First-principles data

HSE run on ilmenite CdSnO3, +1.5% uniaxial strain along [11-20] finished: computed energy band gap = 2.8 eV [experiment: unstrained CdSnO3 (ilmenite, R-3): band gap 3.07 eV]
rVV10 run on Ti2S4Br3Cl (P1) finished: bulk elastic modulus = 27 GPa
BEEF-vdW run on 3R-MoS2 (R3m), +1.5% uniaxial strain along [11-20] finished: V/N = 20 A^3/atom [experiment: unstrained MoS2 (R3m): volume 17.68 Å³/atom (diffraction)]
rMS-RPBEl run on MgSb2O6 (C2/m) finished: V/N = 13 A^3/atom [experiment: MgSb2O6 (P42/mnm): volume 10.97 Å³/atom (diffraction)]
r²SCAN run on BeNaAgSiSe4 (I-4), -2.4% uniaxial strain along [110], other dimensions held finished: ΔE vs. the undeformed cell = 2.989 meV atom⁻¹, σ (uniaxial, tension positive) = -1.759 GPa
WC run on HfNiP (P-6m2) finished: V/N = 14 A^3/atom
r²SCAN run on YScGa2O4Se2 (I4mm) finished: V/N = 16 A^3/atom
r²SCAN run on Mg4Mn4Si3Ge (I4mm), +1% uniaxial strain along [110] (remark: not the ground state; doubtful: the cells may be in different spin or electronic states, so their differences needn't come from the stated change) finished: V/N = 17 A^3/atom
r²SCAN run on GaAl3PAs3 (Cm), -1.5% biaxial strain in the (010) plane finished: computed energy band gap = 1.6 eV
r²SCAN run on MoAgCu2 (Pmm2) finished: ΔH_f = 0.5 eV atom⁻¹
WC run on Nb5Co (P4/mmm) finished: near-Fermi-level density of states (DOS, window half-width ≈ 0.4 eV) = 1.133 states/eV per atom
MACE-MPA-0+D3(BJ) (machine-learned potential) run on In5GaAs2P2Sb2 (C2) finished: modulus of rigidity (Hill average) = 21.80 GPa, Hill-averaged Young's modulus = 58.09 GPa, maximum zone-centre phonon frequency ω_max of the modelled cell = 320.0 cm^-1, energy of mixing ΔE_mix (reference states: In5GaP4Sb2 and In5GaAs4Sb2, both in space group C222) = -6.344 meV atom⁻¹, ν_VRH = 0.333, estimated Vickers hardness (empirical correlation) = 3.291 GPa
r²SCAN run on YNiBi (P6_3/mmc) finished: V/N = 22 A^3/atom
HISS run on Tl2HfZrS4Cl2 (Pm) finished: transverse acoustic velocity v_T in polycrystalline form = 1.503 km/s, elastic-constant Debye temperature T_D = 167.2 K
DFT-LDA run on TaNbRu3Co3 (P4mm) finished: V/N = 13 A^3/atom
HSE run on Sn2As2Te5 (P-3m1), +1% biaxial strain in the (0001) plane finished: computed energy band gap = 0.3 eV
GGA-PBEsol run on Hf4InGeN2 (P-6m2) finished: bulk resistivity at room temperature = 27 uOhm cm
SCAN run on BeZn2STe2 (P63mc) finished: computed smallest valence-to-conduction band gap at the same k-point = 0.838 eV
mTASK run on BiGaO3 (Cm) finished: computed smallest valence-to-conduction band gap at the same k-point = 4.506 eV
mBEEF run on Mg3Ti4Al (P4/mmm), on the lattice of Mg3Sc4Al finished: near-Fermi-level density of states (DOS, window half-width ≈ 0.2 eV) = 0.985 states/eV per atom, electron spin polarization in an energy window around E_F = 26.93 %, largest single-site spin moment (m_max) = 1.290 μB
HSE run on TaNb2 (Cmcm) (remark: without LO-TO splitting) finished: highest Γ-point phonon frequency = 199 cm^-1
PET-OMAD-S+D3(BJ) (machine-learned potential) run on W4Se3STe4 (Cm) finished: V/N = 21 A^3/atom
rVV10 run on HfWSe2Te2 (P-6m2) finished: ΔH_f = -0.4 eV atom⁻¹
r2SCAN+D3(BJ)-ATM run on MgLaNO (Pmc21) finished: electron effective mass m* = 0.38 m_0
GGA-PBEsol run on hexagonal GeO2, -1.6% uniaxial strain along [1-100] finished: ΔE vs. the undeformed cell = 0.505 meV atom⁻¹, σ (uniaxial, tension positive) = -0.747 GPa
vdW-DF3-opt1 run on MgScCu (P-62m), on the lattice of MgScRh finished: near-Fermi-level density of states (DOS, window half-width ≈ 0.2 eV) = 0.963 states/eV per atom
BEEF-vdW run on Ba2Ag5BiSe6 (C2/m) finished: electron effective mass m* = 0.47 m_0
DFT-LDA run on HfSi (P63/mmc) (remark: doubtful: it includes the strain energy of another functional's geometry) finished: energy relative to the Cmcm phase = 785.1 meV atom⁻¹
HSE run on ZrTi2AgN (P4/mmm), +2% uniaxial strain along [110], other dimensions held finished: near-Fermi-level density of states (DOS, window half-width ≈ 0.2 eV) = 0.456 states/eV per atom, ΔE vs. the undeformed cell = 5.632 meV atom⁻¹, σ (uniaxial, tension positive) = 5.967 GPa
PET-OMat-S (machine-learned potential) run on Cu3AsSe4 (P-43m), at 1 GPa finished: minimum optical phonon frequency ω_min at the Γ point (imaginary modes negative) = 50.01 cm^-1
GGA-PBEsol run on Y3TiB8 (P6/mmm) finished: transverse acoustic velocity v_T in polycrystalline form = 5.824 km/s, elastic-constant Debye temperature T_D = 856.6 K
GGA-PBEsol run on Ga2B3P5 (Imm2) finished: V/N = 15 A^3/atom